First-principles data

We ran DFT-LDA on FIPb [P4/nmm, no. 129] (remark: doubtful: it relaxed to a cell whose proportions differ from the given one's by over 8%) and found that its atomic volume is 24.7 Å^3/atom. Experimentally, it has a volume of 26.33 Å³/atom (293 K, diffraction). We ran GGA-PBE on CsCl-type RuV (+2% biaxial strain in the (001) plane) and found that its atomic volume is 13.7 Å^3/atom. When unstrained RuV (Pm-3m) is measured, the volume is 13.50 Å³/atom (diffraction). When Ba2O6SnTi [P4/mmm, no. 123] (-2.25% biaxial strain in the (110) plane) is calculated with GGA-PBEsol, the atomic volume is 13.0 Å^3/atom. We ran PET-OMAD-S (machine-learned potential) on CNTa2 [P4/mmm, no. 123] and found that its atomic volume is 10.7 Å^3/atom. We ran MACE-MPA-0 (machine-learned potential) on Ba2S6SiV [P-3m1, no. 164] and found that its atomic volume is 22.5 Å^3/atom. We ran optB88-vdW on AuCuLi4Sb2 [R3m, no. 160] and found that its atomic volume is 17.3 Å^3/atom. When BaAl2HfO6 [P4/mmm] is calculated with CHGNet 0.3.0 (machine-learned potential), the atomic volume is 10.7 Å^3/atom. We ran PBE+D3 on CdS2Te2Zn3 [Cmm2, no. 35] and found that its atomic volume is 25.8 Å^3/atom. We ran GGA-PBE on C15 Mn2Zr and found that its atomic volume is 14.4 Å^3/atom. When LaNbO4 [P-4m2] is calculated with GGA-PBE, the atomic volume is 12.9 Å^3/atom. As measured, LaNbO4 (C2/c) has a volume of 13.95 Å³/atom (diffraction). We ran GGA-PBEsol on TaAl2 [Fm-3m] and found that its atomic volume is 19.9 Å^3/atom. We ran PW91 on CaF2 [P42/mnm, no. 136] and found that its atomic volume is 16.2 Å^3/atom. Experiment gives CaF2 (Fm-3m) a volume of 13.50 Å³/atom (100 K, diffraction). We ran PET-MAD-S 1.6 (machine-learned potential) on PtSn3P2 [P1] (-2.4% biaxial strain in the (001) plane) and found that its atomic volume is 22.5 Å^3/atom. We ran GGA-PBEsol on beta-tin Si [I41/amd] (+3% uniaxial strain along [110]) and found that its atomic volume is 15.2 Å^3/atom. In the lab, unstrained Si (Fd-3m) shows a volume of 20.02 Å³/atom (300 K, diffraction). When YScSi2O7 [C2] (+1% biaxial strain in the (010) plane) is calculated with PET-OMAD-S+D3(BJ) (machine-learned potential), the atomic volume is 12.0 Å^3/atom. We ran PBE+D3 on CdMgO3Zn [P3m1, no. 156] (+3% uniaxial strain along [0001]) and found that its atomic volume is 13.7 Å^3/atom. We ran GGA-PBE on BBaF10P [P-62m, no. 189] (+0.5% biaxial strain in the (0001) plane) and found that its atomic volume is 15.6 Å^3/atom. We ran GGA-PBE on Cu2Sb [P4/nmm] (+1.5% biaxial strain in the (001) plane) and found that its atomic volume is 16.9 Å^3/atom. Experimentally, unstrained Cu2Sb (P4/nmm) has a volume of 16.28 Å³/atom (diffraction). We ran GGA-PBEsol on Cu3PdN [Pm-3m] and found that its atomic volume is 11.2 Å^3/atom. When CdCl2-type Cl2Ni [R-3m, no. 166] is calculated with DFT-LDA, the atomic volume is 18.0 Å^3/atom. When Cl2Ni (R-3m) is measured, the volume is 20.31 Å³/atom (diffraction). When AgInTe2 [P-4m2, no. 115] (at 1 GPa) is calculated with PET-MAD-S 1.6 (machine-learned potential), the atomic volume is 33.2 Å^3/atom. Measurements on AgInTe2 (I-42d) at ambient pressure find a volume of 33.02 Å³/atom (diffraction). When B2NP [P-6m2] is calculated with PBE+D2, the atomic volume is 11.7 Å^3/atom. When ordered Sn0.5Ge0.5 [F-43m, no. 216] is calculated with DFT-LDA, the atomic volume is 27.6 Å^3/atom. When ordered Mg0.2Zn0.8O [C2/m, no. 12] is calculated with MACE-MPA-0+D3(BJ) (machine-learned potential), the atomic volume is 9.8 Å^3/atom.